Simulation summary

crystal; space group; system; method; remark; result; observed
Cd2SSe; Pmm2; neutral V(S) defect (site 2 of 2), 24-atom cell; HSE06; -; "calculated widest gap near the Fermi level 1.741 eV; calculated gap between filled and empty levels 1.741 eV"; -
Ba2Mg2ScBi4; C2/m; (001) surface, 21.6 Å film; r²SCAN+SOC; -; work function 2.45 eV; -
NbPd14Zn; P4/mmm; In substituting for Pd (site 1 of 5), 1 in 28; r2SCAN; -; substitution energy -1.84 eV; -
Ti3NbC2N2; Cmmm; neutral N(C) defect, 32-atom cell; PBEsol; -; density of states within about 0.4 eV of the Fermi level 0.361 states/eV per atom; -
RhZn2Ga (0001); P6_3/mmc; 11.9 Å film; PBEsol; -; work function 4.28 eV; -
YLuCl3F3; Fmm2; -; r2SCAN; -; mean distance from Cl to its 2 nearest neighbours 2.616 Å; -
MnNiS4; C2/m; sheet, 1 layer; r²SCAN+rVV10; doubtful: the gap is so narrow that the bands may be crossed or inverted; calculated band gap 0.06 eV; -
MnAl2; Fddd; -; r2SCAN; -; "density of states within about 0.4 eV of the Fermi level 0.600 states/eV per atom; spin polarisation near the Fermi level -44.31 %; largest spin moment on one atom 2.746 μB"; -
PbCl2-type EuCl2; -; neutral V(Eu) defect, 24-atom cell; DD-r²SCANH; doubtful: the k-mesh, or the interpolation on it, may be too coarse; "calculated widest gap near the Fermi level 3.502 eV; calculated gap between filled and empty levels 0.517 eV"; -
MgZr9In2; P4/mmm; Al(Mg) defect, 1 in 4; HSEsol; -; density of states within about 0.4 eV of the Fermi level 0.723 states/eV per atom; -
Ba5V5O14; P-3m1; Nb(V) defect (site 2 of 3), 1 in 5; r2SCAN; -; "net spin moment of the cell 5 μB; largest spin moment on one atom 1.699 μB"; -
Np2AsP; P4/mmm; -; OFR2; -; "density of states within about 0.4 eV of the Fermi level 1.709 states/eV per atom; spin polarisation near the Fermi level 86.53 %; largest spin moment on one atom 3.785 μB"; -
NiIn5; I4/mcm; neutral V(In) defect (10-fold site), 24-atom cell, In-rich; PBEsol; doubtful; defect formation energy 0.39 eV; -
PbCd2Se3; C2/c; -; LDA; -; calculated band gap 0.00 eV; -
Cs2CaSe2; Ibam; -; HSE06; -; volume 42.6 Å³/atom; -
LiGaSi; F-43m; -; TM; doubtful: the gap is so narrow that the bands may be crossed or inverted; calculated smallest direct gap 1.632 eV; -
Ti5Ru4Ga; P4/mmm; (110) surface, 4.3 Å film; LDA; -; calculated band gap 0.00 eV; -
Cs3HSe2O8 phase III; -; -; OFR2; -; energy of formation -1.29 eV/atom; -
Al3PAsSb; C222_1; -; HSEsol; -; calculated smallest direct gap 1.760 eV; -
CoSb2O3Br2; P-1; -; r²SCAN+rVV10; not the ground state; "lattice constant a 5.255 Å; lattice constant b 7.851 Å; lattice constant c 7.990 Å; density 5.249 g/cm³; mean distance to the nearest neighbour 2.172 Å; mean spacing of the layers 7.750 Å"; a = 5.306, b = 7.812, c = 8.063 Å (single crystal, single-crystal X-ray diffraction, on the paper's own axes)
ZrTiZnGa; I-4m2; V substituting for Zr, 1 in 8; HSE06; -; substitution energy 0.57 eV; -
Ti2NbFe; Cmmm; -; PBEsol; -; "lattice constant a 4.169 Å; lattice constant b 4.182 Å; lattice constant c 6.751 Å; density 6.898 g/cm³; mean distance to the nearest neighbour 2.611 Å; mean distance from Fe to its 8 nearest neighbours 2.536 Å"; -
Ba2LaCo2TaO8; P4/mmm; neutral Ba vacancy, 28-atom cell; r2SCAN; -; "density of states within about 0.4 eV of the Fermi level 0.264 states/eV per atom; spin polarisation near the Fermi level -61.67 %; net spin moment of the cell 12.23 μB; largest spin moment on one atom 2.667 μB"; -
Ti6InBi; Amm2; -; r2SCAN; -; density of states within about 0.4 eV of the Fermi level 1.189 states/eV per atom; -